DFT results

Compound & Symmetry & System & experiment & Theory & Remark & Highest optical phonon frequency at Γ [1/cm] \\
\hline
CsAuSe₃ & C2/c & [001]–[010] shear strain: +1.2% & unstrained CsAuSe3 (C2/c): highest zone-centre phonon 243 cm⁻¹ (powder, far-IR absorption) & r2SCAN & without LO-TO splitting & 237 \\
TiPdIrAu & I-4m2 & - & - & r2SCAN & without LO-TO splitting & 216 \\
CuO & P4₂/mmc & -0.8% uniaxial deformation along [100] & unstrained CuO (monoclinic tenorite, C2/c): highest zone-centre phonon 633.5 cm⁻¹ (powder, in situ Raman) & PBEsol & without LO-TO splitting & 542 \\
ordered AlP₀.₅Sb₀.₅ & R3m & uniaxially strained by +2.25% along [0001], zero transverse strain & - & r2SCAN & without LO-TO splitting & 418 \\
Ag₂ZnSiSSe₃ & Cm & (100) in-plane biaxial strain of -2.4% & - & PBEsol & without LO-TO splitting & 474 \\
ordered In₁.₅Al₀.₅Se₃ & R3 & - & - & PBEsol & without LO-TO splitting & 264 \\
rock-salt HfC & Fm-3m & +1% biaxial strain in the (111) plane & - & HISS+SOC & without LO-TO splitting & 402 \\
ZrSe₂I₂ & C2/m & (001) in-plane biaxial strain of +1% & - & r2SCAN+D3(BJ) & without LO-TO splitting & 320 \\
Ba5Ta4O15 & P-3m1 & -1.6% uniaxial strain along [1-100] & - & PBEsol & without LO-TO splitting & 856 \\
SrMgYWO₆ & Cm & - & - & MACE-MPA-0 (machine-learned potential) & without LO-TO splitting & 727 \\
TiCoPtGa & I-4m2 & - & - & BLYP & without LO-TO splitting & 245 \\
CrP & Cmcm & - & - & HSE06 & without LO-TO splitting & 537 \\
Zn₂Hg₄Se₅Te & P3m1 & - & - & SOGGA & without LO-TO splitting & 218 \\
Al₃BN₂P₂ & P-4m2 & - & - & LDA & without LO-TO splitting & 724 \\
NaLi2Ta3O6 & Cm & - & - & GAM & without LO-TO splitting & 598 \\
Au₂AgCuIn₂ & C2 & - & - & PBEsol & without LO-TO splitting & 226 \\
Rh₂In₃ & P-3m1 & - & - & MACE-MPA-0 (machine-learned potential) & without LO-TO splitting & 175 \\
cubic PbTiO₃ & Pm-3m & - & PbTiO3 (tetragonal, P4mm): highest zone-centre phonon 794 cm⁻¹ (single crystal, A1(LO3) mode, Raman) & PET-MAD-S 1.6 (machine-learned potential) & without LO-TO splitting & 479 \\
Ge₈SiC & Imm2 & (001) in-plane biaxial strain of -2.4% & - & r2SCAN & without LO-TO splitting & 530 \\
Cu₂CdCl₄ & P-42m & - & - & r2SCAN & without LO-TO splitting & 269 \\
ordered MgS₀.₂Te₀.₈ & R3m & - & - & MACE-MPA-0 (machine-learned potential) & without LO-TO splitting & 342 \\
Ba₂ScAuO₄ & P4/mmm & - & - & r2SCAN+D3(BJ)-ATM & without LO-TO splitting & 687 \\
Na2GeN2 & I4/mmm & - & - & CHGNet 0.3.0 (machine-learned potential) & without LO-TO splitting & 836 \\
Pt₂ZnGa₂ & P-3m1 & - & - & HSE12s & without LO-TO splitting & 227 \\
W₂Ag & Fmmm & - & - & EAM (force field) & without LO-TO splitting & 200 \\
Rb₅AuI₄ & I4/mmm & (001) in-plane biaxial strain of +1.5% & - & r2SCAN & without LO-TO splitting & 93 \\
ordered GaP₀.₄As₀.₆ & I-4m2 & - & - & PET-OMat-S (machine-learned potential) & without LO-TO splitting & 346 \\
Zr₂SnS₃Se₃ & P3m1 & - & - & rVV10 & without LO-TO splitting & 322 \\
TaRh & Pnma & - & - & PBEsol & without LO-TO splitting & 217 \\
ordered In₀.₅Ga₀.₅N & P3m1 & -1% uniaxial deformation along [0001] & - & r2SCAN & without LO-TO splitting & 668 \\
Au3VSe4 & P-43m & +1.5% biaxial strain in the (110) plane & - & PET-MAD-S 1.6 (machine-learned potential) & without LO-TO splitting & 282 \\
GeF₄ & I-43m & under 4 GPa pressure & - & rVV10 & without LO-TO splitting & 713 \\